First-principles data

| Formula | Space group | System | Theory | Result | experimental value |
|---|---|---|---|---|---|
| manganese aluminum germanide | Pmmn | 90° spin spiral | r²SCAN | electronic DOS in a window of about ±0.4 eV centered on the Fermi energy 0.498 states/eV per atom; maximum atom-resolved spin moment 2.934 μB | MnAlGe (P4/nmm): ordered moment = 1.4 μB (powder, for Mn, neutron diffraction) |
| Lu1 N2 Y1 | P$\bar{3}$m1 | under 4 GPa pressure | r²SCAN | median energy of optical excitations 3.879 eV | - |
| Al2 Ga1 In3 N5 P1 | Cm | - | GGA-PBEsol | electronic DOS in a window of about ±0.4 eV centered on the Fermi energy 0.063 states/eV per atom | - |
| Ga5 Lu1 Ni1 | P4/mmm | under biaxial strain of +4.5% in the (001) plane, other dimensions fixed | r²SCAN | electronic DOS in a window of about ±0.2 eV centered on the Fermi energy 0.374 states/eV per atom; strain energy per atom 39.84 meV/atom; average in-plane stress (σ$_{xx}$ + σ$_{yy}$)/2 (tensile > 0) 7.689 GPa | - |
| Al1 Au5 | P4/mmm | - | HSE | electronic DOS in a window of about ±0.2 eV centered on the Fermi energy 0.236 states/eV per atom | - |
| Fe4 Ni1 Pd3 | I4/mmm | biaxial ε$_{∥}$ = +1.6%, (001) plane | LDA (VWN) | electronic DOS in a window of about ±0.2 eV centered on the Fermi energy 0.719 states/eV per atom; spin polarization near the Fermi level -58.18 %; maximum atom-resolved spin moment 2.815 μB | - |
| carbon dioxide | R$\bar{3}$m | under 0.5 GPa pressure | r2SCAN+D3(BJ) | calculated band gap 7.30 eV | - |
| Na2BrI | P4/mmm | - | PBEsol+D3 | enthalpy of formation -1.79 eV/atom | - |
| C6 Ge2 Si5 Sn3 | P3m1 | biaxial ε$_{∥}$ = +0.8%, (0001) plane | TM | electronic DOS in a window of about ±0.4 eV centered on the Fermi energy 0.130 states/eV per atom | - |
| yttrium tantalate | P$\bar{4}$m2 | - | GW (G₀W₀@LDA) | calculated band gap 3.98 eV | YTaO4 (phase not stated): optical gap = 5.0 eV (luminescence excitation spectrum) |
| Rh3 Tl4 | R$\bar{3}$m | - | r²SCAN | crystallographic density D$_{x}$ 13.40 g/cc; mean nearest-neighbour (NN) spacing 2.799 Å; unit-cell edge length a 4.658 Å; unit-cell parameter c 22.28 Å; average Tl-site bond length (first coordination sphere) 2.971 Å | - |
| InAl5P3Sb3 | P3m1 | - | DFT-LDA | electronic DOS in a window of about ±0.4 eV centered on the Fermi energy 0.078 states/eV per atom | - |
| Fe1 Ti2 | I4/mmm | - | r²SCAN | unit-cell edge length a 2.975 Å; unit-cell parameter c 9.539 Å; crystallographic density D$_{x}$ 5.961 g/cc; mean nearest-neighbour (NN) spacing 2.555 Å; minimum distance from Fe to its nearest neighbors 2.555 Å; longest Fe–X distance (X = first-shell neighbor) 2.555 Å | - |
| CH$_{7}$P$_{7}$O$_{4}$ | Pc | biaxial ε$_{∥}$ = +2%, (100) plane | r2SCAN+D3(BJ) | strain energy per atom 0.888 meV/atom; average in-plane stress (σ$_{xx}$ + σ$_{yy}$)/2 (tensile > 0) 0.476 GPa | - |
| C$_{14}$H$_{10}$N$_{4}$Se$_{4}$ | P$\bar{1}$ | under 1 GPa pressure | r2SCAN+D3(BJ) | electronic DOS in a window of about ±0.4 eV centered on the Fermi energy 0.120 states/eV per atom | - |
| P1 Pt3 Sr4 | Pmm2 | - | HSE | electronic DOS in a window of about ±0.2 eV centered on the Fermi energy 0.276 states/eV per atom; isotropic shear modulus μ (Hill approximation) 24.62 GPa; Young's modulus (Voigt–Reuss–Hill average) 62.93 GPa; isotropic Poisson ratio (VRH) 0.278; longitudinal wave speed c$_{L}$ in a polycrystal 3.288 km s⁻¹; S-wave velocity of the polycrystalline material 1.823 km s⁻¹ | - |